Computed values

We ran r²SCAN on beta-Ba$_{2}$TiO$_{4}$(011) surface and found that its surface energy σ is 0.70 J m⁻².

As measured, NiSe2 (Pa-3) has a volume of 17.65 Å³/atom (diffraction). We ran r²SCAN on marcasite-type NiSe$_{2}$ (Pnnm) and found that its average volume per atom is 18.7 A^3/atom.

When CrSi2-type TaGe$_{2}$ is calculated with GGA-PBEsol, the net spin moment is 0.00 Bohr magnetons per atom.

When W4Mo4Re3Si22 (C2/m) is calculated with r²SCAN, the density is 8.70 g/cm3, the E$_{hull}$ (compound itself excluded from the hull) is 38 meV per atom, the cohesive energy E$_{c}$ is 5.80 eV atom⁻¹ and the D(E$_{F}$) is 0.25 per eV per atom.

We ran r²SCAN on orthorhombic BaCaSi (Pnma) and found that its ΔH$_{f}$ is -0.53 eV atom⁻¹.

Measurements on CuInSnS4 (cubic, Fd-3m) find a density of 4.906 g/cm³ (calculated from X-ray cell). When orthorhombic CuInSnS$_{4}$ (Imma) is calculated with r²SCAN, the density is 4.85 g/cm3, the E$_{hull}$ (compound itself excluded from the hull) is -17 meV per atom and the cohesive energy E$_{c}$ is 3.65 eV atom⁻¹.

We ran r2SCAN+D4 on orthorhombic Bi$_{2}$TeS$_{2}$ (Pnma) and found that its net spin moment is 0.00 Bohr magnetons per atom.

We ran r2SCANh on tetragonal Be$_{7}$PbGe$_{8}$P$_{16}$ (P$\bar{4}$) and found that its calculated energy band gap is 0.00 eV.

When monoclinic NiIr$_{3}$O$_{6}$ (P2/m) is calculated with r²SCAN, the net spin moment is 0.16 Bohr magnetons per atom.

When trigonal NaNb$_{6}$O$_{5}$(BO$_{3}$)$_{2}$ (P$\bar{3}$m1) is calculated with r²SCAN, the net spin moment is 0.00 Bohr magnetons per atom.

In experiments on MoO3 (Pnma), the density is 4.7 g/cm³ (298 K). When α-MoO$_{3}$ is calculated with r2SCAN+U, the density is 4.61 g/cm3 and the E$_{hull}$ (compound itself excluded from the hull) is 29 meV per atom.

When a neutral nitrogen vacancy in triclinic Ca$_{7}$FeHf$_{6}$N$_{14}$ (P$\bar{1}$) is calculated with r²SCAN, the change in net spin moment caused by a single vacancy is 1 μ_B.

When tetragonal HfSb$_{2}$(310) surface (I4/mcm) is calculated with r2SCAN+rVV10, the electron work function is 4.96 eV.

When monoclinic Cs$_{6}$BaBi$_{4}$Zr$_{4}$O$_{18}$ (P2/m) is calculated with r²SCAN, the density is 6.03 g/cm3, the E$_{hull}$ (compound itself excluded from the hull) is 75 meV per atom and the cohesive energy E$_{c}$ is 5.04 eV atom⁻¹.

When monoclinic KVO$_{2}$(OH)$_{2}$ (P2$_{1}$) is calculated with r²SCAN, the calculated E$_{g}$^dir is 4.02 eV.

When cubic Y$_{2}$RuRh (Fm$\bar{3}$m) is calculated with r²SCAN, the ΔH$_{f}$ is -0.60 eV atom⁻¹.

We ran r2SCAN+rVV10 on orthorhombic CsZr$_{12}$Ge$_{12}$Sb$_{8}$Te$_{4}$ (Fmmm) and found that its calculated energy band gap is 0.00 eV.

We ran r²SCAN on hexagonal Ba$_{3}$H (P6$_{3}$22) and found that its ΔH$_{f}$ is -0.21 eV atom⁻¹.

We ran G0W0 with spin-orbit coupling on triclinic Pb$_{8}$Cr$_{7}$OsO$_{32}$ (P1) and found that its calculated energy band gap is 1.40 eV.

When cubic TcIn$_{7}$Ga$_{24}$P$_{32}$ (P$\bar{4}$3m) is calculated with r2SCANh, the calculated energy band gap is 1.53 eV.

When ZnB4N4 (P-3m1) is calculated with r²SCAN, the incompressibility is 109 GPa.

When cubic Cd$_{2}$P$_{5}$ (F$\bar{4}$3m) is calculated with r²SCAN, the incompressibility is 53 GPa.

When Mo2GeB2 (P4/mbm) (slab: large) is calculated with r²SCAN, the carbon adsorption energy calculated with the r²SCAN functional is 2.33 eV and the E$_{ads}$(C) − E$_{ads}$(O) (r2SCAN) is 3.26 eV.

When hexagonal Ni$_{6}$ZnGa$_{5}$ (P6/mmm) is calculated with r²SCAN, the ΔH$_{f}$ is -0.34 eV atom⁻¹.